{"formula": "Ti2MoGe2Si4", "sg": "C222, No. 21", "case": "-1.5% biaxial strain in the (100) plane", "xc": "r2SCAN", "largest Ge–ligand distance in the first coordination shell [angstrom]": 2.752, "out-of-plane strain ε⊥ for the (100) orientation [%]": 0.540}
{"formula": "Ba2AgAu4Sb3", "sg": "P-4m2", "case": "+2.25% uniaxial strain along [110]", "xc": "MACE-MPA-0 (machine-learned potential)", "energy relative to the unstrained structure [meV/atom]": 1.084, "tension-positive uniaxial stress [GPa]": 0.584}
{"formula": "Mg3Zn3S4Se2", "sg": "P3m1, No. 156", "xc": "HSE06", "computed E_gap [eV]": 3.08}
{"formula": "Rh4Co4Hg4Al3Ga", "sg": "P-43m, No. 215", "case": "at 1.5 GPa", "xc": "PBEsol", "remark": "doubtful: the average over energy may be far from the value at the Fermi level itself, and can even change the other way", "DOS near EF (about ±0.4 eV) [states/eV per atom]": 0.868}
{"formula": "Ca3YPt4", "sg": "I4/mmm, No. 139", "case": "-1.5% uniaxial strain along [001]", "xc": "r2SCAN", "volume per atom [Å3/atom]": 20.8}
{"formula": "LiSr2AgP2", "sg": "P-6m2, No. 187", "xc": "HSE06", "computed minimum vertical band gap [eV]": 1.567}
{"formula": "NbCo2Si", "sg": "Fm-3m", "xc": "PBEsol", "volume per atom [Å3/atom]": 12.2}
{"formula": "Ca3W2N6", "sg": "I4/mmm, No. 139", "case": "+2% biaxial strain in the (001) plane", "xc": "PBEsol", "volume per atom [Å3/atom]": 13.7}
{"formula": "C3H6N8", "sg": "P-1, No. 2", "case": "+1% biaxial strain in the (001) plane", "xc": "HSE06+D3(BJ)", "electron effective mass m* [m₀]": 3.94}
{"formula": "CO2", "sg": "Pa-3, No. 205", "case": "at 8 GPa", "xc": "Hartree-Fock", "computed E_gap [eV]": 18.13}
{"formula": "MoB", "sg": "I41/amd", "xc": "HSE06", "volume per atom [Å3/atom]": 10.1, "experimental value": "volume = 10.23 Å³/atom (diffraction)"}
{"formula": "Sn4S3Se", "sg": "Amm2, No. 38", "case": "at 3 GPa", "xc": "rev-vdW-DF2", "remark": "doubtful: the gap is so narrow that the bands may be crossed or inverted", "computed E_gap [eV]": 0.13, "experimental value": "SnS0.75Se0.25 (alloy, orthorhombic, Pnma): smallest direct gap = 1.2 eV (film, UV-Vis transmission)"}
{"formula": "TiPtSi2", "sg": "Pmmm, No. 47", "case": "-3% uniaxial strain along [010], other dimensions held", "xc": "r2SCAN", "average nearest-neighbor distance [angstrom]": 2.551, "shortest Ti–neighbor distance in the first coordination shell [angstrom]": 2.551, "largest Ti–ligand distance in the first coordination shell [angstrom]": 2.802}
{"formula": "Fe3PtNi2", "sg": "P3m1", "xc": "PBEsol", "calculated density [g cm⁻³]": 11.12, "average nearest-neighbor distance [angstrom]": 2.510, "unit-cell parameter a [angstrom]": 2.576, "c-axis lattice parameter [angstrom]": 12.47, "mean distance between the iron site and the 12 closest atoms [angstrom]": 2.568}
{"formula": "Cs4ZnCdSb2H2", "sg": "Pm, No. 6", "case": "+1% uniaxial strain along [001]", "xc": "PBEsol0", "computed minimum vertical band gap [eV]": 2.517}
{"formula": "Bi2SbS2", "sg": "C2/m, No. 12", "case": "on the lattice of Bi2AsS2", "xc": "r2SCAN", "computed E_gap [eV]": 0.15}
{"formula": "YbPt", "sg": "Pm-3m", "xc": "PBEsol", "volume per atom [Å3/atom]": 18.7, "experimental value": "YbPt (Pnma): volume = 20.63 Å³/atom (diffraction)"}
{"formula": "Zn5Te2SSe2", "sg": "P1, No. 1", "case": "P1 order with 50% unlike pairs", "xc": "PBEsol", "relative energy vs. the P1 ordering with 67% heteroatomic pairs [meV/atom]": 1.459}
{"formula": "TaOBr2I", "sg": "C2/m", "xc": "rev-vdW-DF2", "calculated density [g cm⁻³]": 5.811, "average nearest-neighbor distance [angstrom]": 2.335, "unit-cell parameter a [angstrom]": 13.63, "b lattice parameter [angstrom]": 3.855, "c-axis lattice parameter [angstrom]": 11.80, "angle β between the conventional lattice vectors a and c [degrees]": 116.9}
{"formula": "Mo10CuAgAl4", "sg": "I-42m, No. 121", "xc": "SevenNet-0 (machine-learned potential)", "ΔEf [eV atom⁻¹]": -0.08}
{"formula": "ZrPt2Se6", "sg": "C2/m, No. 12", "xc": "rev-vdW-DF2", "ΔEf [eV atom⁻¹]": -0.66}
{"formula": "TiNiCu4Al2", "sg": "Pmmm, No. 47", "case": "+2% biaxial strain in the (010) plane", "xc": "SevenNet-0 (machine-learned potential)", "remark": "doubtful: it relaxed to a cell whose proportions differ from the given one's by over 8%", "volume per atom [Å3/atom]": 13.1}
{"formula": "SrO2", "sg": "Pnma", "case": "at 10 GPa", "xc": "PBEsol+D3", "volume per atom [Å3/atom]": 12.4, "experimental value": "SrO2 (I4/mmm) at ambient pressure: volume = 13.76 Å³/atom (diffraction)"}
{"formula": "MgZn4Se2Te3", "sg": "R3m, No. 160", "case": "-2% uniaxial strain along [11-20]", "xc": "r2SCAN", "computed minimum vertical band gap [eV]": 1.064}